DFT-r2SCAN gives Fe10GaB3 (iron gallium boride) [Fm-3m] a net magnetization of 1.68 μB/atom.
r²SCAN0 gives Sr3Sc4O9 (strontium scandium oxide) [R3] a net magnetization of 0.00 μB/atom.
r²SCAN+rVV10 gives the Pm-Mg-In compound PmMgIn2 [P4/mmm] an elastic shear modulus of 45 GPa and a modulus of elasticity in tension of 108 GPa.
r²SCAN+rVV10 gives Tm2S3 (thulium sulfide) [Pnma] an elastic shear modulus of 51 GPa and a modulus of elasticity in tension of 130 GPa.
DFT-r2SCAN gives HfTi5C3 (hafnium titanium carbide) [C2/m] a net magnetization of 0.00 μB/atom.
In the lab, Ca2Hf7O16 (R-3) shows a volume of 12.21 Å³/atom (diffraction). DFT-HSE06 predicts that Ca2Hf7O16 (calcium hafnium oxide) [R-3] has a cell volume per atom of 12.2 Å³/atom.
Experiment gives GeTeS (β) a density of 4.7 g/cm³ (after shock compression). r²SCAN+D4 gives GeTeS [P2_1/c] a ρ_calc of 4.24 g/cm³ and an energy relative to competing phases of 35 meV per atom.
DFT-r2SCAN gives Cu2SiTe3 [Cc] an aa component of the lattice thermal conductivity tensor at room temperature (BTE with r2SCAN force constants) of 6.47 W/(m K), a lattice contribution to the thermal conductivity along b at room temperature (Boltzmann transport, r2SCAN meta-GGA) of 6.14 W/(m K), a κph ∥ c (300 K, BTE, r2SCAN) of 6.33 W/(m K), a MFP below which phonons contribute 50% of κ_lat at room temperature (r²SCAN, BTE) of 124.6 nm, an isotopically pure average lattice thermal conductivity at room temperature (r2SCAN, BTE) of 6.38 W/(m K) and a relative weight of four-phonon processes in the scattering of heat-conducting phonons at room temperature (r2SCAN Boltzmann transport) of 11.7 %.
strained cells' stresses (r²SCAN) gives the K-Pb compound KPb [I4_1/acd] an AMSET input longitudinal modulus of 24 GPa.
DFT-r2SCAN gives NaBC [P6_3/mmc] a K0 of 144 GPa.
DFT-r2SCAN predicts that the Ta-Al compound Ta3Al [Cmcm] has a frequency of the softest optical mode at the Brillouin-zone center of 69 cm⁻¹ and a maximum zone-center phonon frequency without the nonanalytic correction of 338 cm⁻¹.
HSE06+D3 gives Ruddlesden-Popper Ba2SnO4 [I4/mmm] a calculated electronic band gap of 4.69 eV.
DFT-r2SCAN predicts that the Nb-W-Mo compound Nb4W3Mo2 [P-3m1] has a net magnetization of 0.00 μB/atom.
phonons alone in r²SCAN, at 300 K gives the Sc-Ni-In compound Sc4Ni2In5 [P2/m] a mean free path of conduction electrons at room temperature with the r2SCAN meta-GGA of 5.9 nm.
DFT-r2SCAN gives BaRh5As3 (barium rhodium arsenide) [Cmcm] a ρ_calc of 9.09 g/cm³, an energy relative to competing phases of 14 meV per atom, a cohesive energy of 4.89 eV per atom and a DOS at EF of 0.45 per eV per atom.
r²SCAN+rVV10 gives Pd3Ag5 [Cmmm] a redness minus yellowness (a* − b*) of -3.2.
vdW-DF-cx gives InGeTe3 [R-3] a formation energy of -0.16 eV per atom.
DFT-PBEsol predicts that Ti2ZnN (titanium zinc nitride) [P6_3/mmc] has an electrical resistivity at 300 K of 31.8 μΩ·cm.
DFT-r2SCAN gives the (001) surface of Mn-Zn compound Mn3Zn11 [Immm] a γ_surf of 1.01 J/m2.
DFT-r2SCAN predicts that LiSnTe2 [C2/c] has a ρ_calc of 5.66 g/cm³, an energy relative to competing phases of 25 meV per atom, a cohesive energy of 2.89 eV per atom and a DOS at EF of 0.37 per eV per atom.
Experiment gives InS (Pnnm) a smallest direct gap of 2.44 eV (single crystal, 300 K, optical measurements) and a density of 5.18 g/cm³. HSE06+D3 gives InS [P63/mmc] a calculated smallest direct gap of 1.70 eV, a ρ_calc of 4.80 g/cm³ and an energy relative to competing phases of 29 meV per atom.
r²SCAN+rVV10 predicts that Cd4Te3Se [Pmm2] has a cell volume per atom of 33.0 Å³/atom.
DFT-r2SCAN gives Ba3Au4Sn4 [Immm] a ρ_calc of 8.64 g/cm³, an energy relative to competing phases of 35 meV per atom, a cohesive energy of 3.66 eV per atom and a DOS at EF of 0.58 per eV per atom.
DFT-HSE06 predicts that BaAu2SiSe4 [I222] has a highest zone-centre vibrational wavenumber from HSE06, excluding the LO shift of 421 cm⁻¹, a Raman scattering efficiency of the strongest peak in the 150–450 cm⁻¹ range (HSE06) of 1433.5 10⁻⁹ per cm and steradian, a total Raman scattering efficiency in the 150–450 cm⁻¹ range (HSE06, LO modes excluded) of 2576.6 10⁻⁹ per cm and steradian, an integrated intensity of the strongest Raman peak between 150 and 450 cm⁻¹ relative to the whole spectrum (HSE06) of 41 % and a HSE06 frequency of the most intense Raman mode in the 150–450 cm⁻¹ range of 193 cm⁻¹.
DFT-r2SCAN predicts that the Sr-Au-Zn compound Sr2Au6Zn3 [R-3c] has a K0 of 87 GPa.
a photodiode's simulation (drift-diffusion, with HSE06's gap and AMSET on r²SCAN's bands) gives Mg3HgTe4 [P-43m] a QE at 355 nm of 100 %.
r²SCAN+rVV10 gives A15 V3Co a ρ_calc of 7.21 g/cm³, an energy relative to competing phases of -54 meV per atom, a cohesive energy of 5.11 eV per atom and a DOS at EF of 0.50 per eV per atom.
DFT-r2SCAN gives Sm2CdSb4 [P-4m2] a formation energy of -0.83 eV per atom.
r²SCAN+D4 gives Ge3AsP2 [C2/m] an elastic shear modulus of 25 GPa and a modulus of elasticity in tension of 60 GPa.
DFT-HSE06 gives NdAlO3 (neodymium aluminum oxide) [R-3c] (remark: 4f levels left out) a calculated electronic band gap of 5.75 eV.
DFT-r2SCAN gives the (22-3) surface of NaLa5Mg4W4O24 [Cm] a γ_surf of 1.06 J/m2.
DFT-r2SCAN gives the Pt-Au compound Pt2Au [P-3m1] a net magnetization of 0.00 μB/atom.